Computed values

Within TASK, monoclinic CsScH₂P₂O₈ [P2₁/c, no. 14] (remark: doubtful) is found to have a hole mass (harmonic mean over directions) of 3.009 m_e.

Within GGA-PBEsol, alpha-CsReO₄ [I4₁/amd, no. 141] (at p = 8 GPa) is found to have a volume of 17.0 Å³/atom.

Within OFR2, cubic Sr₂RuAlSe₆ [Fm-3m, no. 225] is found to have a formation energy of -0.83 eV/atom.

monoclinic Ta₂HfVC₃ [Cm, no. 8] was studied in r²SCAN, where its reflectance at 589 nm equals 51.73 %, its refractive index at 589 nm equals 3.524 and its refractive index at 193 nm equals 2.067.

Within N12, monoclinic Sc₂CoNiO₆ [P2₁/c, no. 14] (remark: doubtful: it includes the strain energy of another functional's geometry) is found to have a formation energy of -2.14 eV/atom.

NbMoIr6 [P-6m2] (+2.4% uniaxial strain along [1-100], other dimensions held) was studied in r²SCAN, where its mean distance to the nearest neighbour equals 2.727 Å, its shortest distance from Ir to its first shell of neighbours equals 2.711 Å and its longest distance from Ir to its first shell of neighbours equals 2.881 Å.

Within r²SCAN, orthorhombic BaCa₂Hg₄ [Immm, no. 71] is found to have a density of states within about 0.2 eV of the Fermi level of 0.692 states/eV per atom.

monoclinic C₁₀Cl₈ [P2₁/c, no. 14] was studied in SOGGA (remark: doubtful: it includes the strain energy of another functional's geometry), where its formation energy equals 0.00 eV/atom.

wurtzite-stannite Cu₂ZnSnS₄ (at p = 8 GPa) was studied in PET-OMat-S+D3(BJ) (machine-learned potential), where its volume equals 18.0 Å³/atom. Experiment gives Cu2ZnSnS4 (I-4) at ambient pressure a volume of 20.02 Å³/atom (293 K, diffraction).

Within GGA-PBEsol, Lu6O3N2 [C2/m] is found to have a formation energy of -2.30 eV/atom.

hexagonal Co₃Cu [P-6m2, no. 187] (under biaxial strain of -0.8% in the (0001) plane) was studied in DFT-LDA, where its density of states within about 0.2 eV of the Fermi level equals 1.003 states/eV per atom, its mean Fermi velocity equals 2.743 10⁵ m/s, its spin polarisation near the Fermi level equals -60.00 % and its largest spin moment on one atom equals 1.547 μB.

CaIrO3-type Ga₂O₃ was studied in GW (G₀W₀@r²SCAN), where its theoretical band gap equals 3.40 eV. As measured, Ga2O3 (C2/m) has a band gap of 4.9 eV (direct).

tetragonal PtRhNiAl₃ [P4mm, no. 99] ([110] axis strained uniaxially by +2.4%) was studied in GGA-PBEsol, where its volume equals 13.2 Å³/atom.

MnFe7 [I4/mmm] (+3.6% shear strain between [100] and [001]) was studied in GGA-PBEsol, where its mean distance to the nearest neighbour equals 2.366 Å, its shortest distance from Fe to its first shell of neighbours equals 2.363 Å and its longest distance from Fe to its first shell of neighbours equals 2.464 Å.

Si4Se5O [C2/m] was studied in HSE (remark: doubtful: it includes the strain energy of another functional's geometry), where its formation energy equals -0.12 eV/atom.

Within r²SCAN-L, trigonal Ni₆PtGe₄ [P3m1, no. 156] is found to have a theoretical band gap of 0.00 eV.

RuAgF6 [R-3] (+2.4% uniaxial strain along [0001]) was studied in HLE17, where its largest spin moment on one atom equals 2.205 μB.

Within HSE, monoclinic AgCd₂GaS₂Se₂ [Cm, no. 8] is found to have a lattice constant a of 15.17 Å, a lattice constant b of 4.085 Å, a lattice constant c of 7.312 Å, a density of 5.107 g/cm³, a mean distance to the nearest neighbour of 2.450 Å and a β of the conventional cell of 116.4 °.

trigonal Nb₃TiC₂Sn₂ [P3m1, no. 156] was studied in PET-OMAD-S (machine-learned potential), where its shear modulus (Hill average) equals 77.91 GPa, its Young's modulus (Hill average) equals 199.1 GPa, its elastic constant C11 equals 237.9 GPa, its elastic constant C12 equals 91.80 GPa, its elastic constant C13 equals 112.7 GPa and its elastic constant C33 equals 236.2 GPa.

Within HSE, hexagonal CaCu [P6₃/mmc, no. 194] is found to have a theoretical band gap of 0.00 eV.

Within DFT-LDA, tetragonal MgMnRu₄Ga₂ [P4/mmm, no. 123] (at p = 7.5 GPa) is found to have a volume of 12.7 Å³/atom.

Within r²SCAN, orthorhombic ordered Cs₂GeCl₂I₀.₅Br₁.₅ [Amm2, no. 38] is found to have a formation energy of -1.61 eV/atom.

tetragonal Na₅PO₄Te [P4/nmm, no. 129] (keeping the Ag₅PO₄Te lattice) was studied in AM05, where its theoretical band gap equals 3.53 eV.

A sheet of TaMoS2Se2 (+4% uniaxial strain along a shortest lattice vector) was studied in DFT-LDA, where its density of states within about 0.2 eV of the Fermi level equals 0.520 states/eV per atom.

Within TASK, Ba2ScBiO6 [R-3] (on the lattice of Pb2ScBiO6) (remark: doubtful) is found to have a hole mass (harmonic mean over directions) of 1.316 m_e.

Within PBEsol+DMFT, rhombohedral CrCoF₆ [R-3, no. 148] is found to have a largest lasting moment of a d shell in the paramagnet of 3.861 μB and a largest instantaneous moment of a d shell of 3.878 μB.

monoclinic LiRuO₃ [P2₁/m, no. 11] was studied in PBEsol+DMFT, where its largest lasting moment of a d shell in the paramagnet equals 0.607 μB, its largest instantaneous moment of a d shell equals 1.767 μB and its mass enhancement of the quasiparticles equals 1.645.

Within RPA@PBEsol, tetragonal MoPt₃ [I4/mmm, no. 139] (remark: doubtful: it includes the strain energy of another functional's geometry) is found to have a formation energy of -0.31 eV/atom.

orthorhombic Li₃PO₄ [Pnma, no. 62] was studied in r²SCAN, where its volume equals 9.8 Å³/atom. Experimentally, Li3PO4 (Pnma) has a volume of 9.85 Å³/atom (diffraction).

tetragonal Rh₂CoSi [I4/mmm, no. 139] was studied in MVS, where its density of states within about 0.2 eV of the Fermi level equals 0.856 states/eV per atom, its mean Fermi velocity equals 2.929 10⁵ m/s, its spin polarisation near the Fermi level equals -66.01 % and its largest spin moment on one atom equals 2.036 μB.

MgCd3SeTe3 [P3m1] (-3.6% biaxial strain in the (0001) plane) was studied in GGA-PBEsol, where its volume equals 31.1 Å³/atom.

tetragonal ordered MnAu₅Al₀.₅In₀.₅ [I4/mmm, no. 139] (FM) was studied in AM05 (remark: doubtful: it includes the strain energy of another functional's geometry), where its formation energy equals 0.02 eV/atom.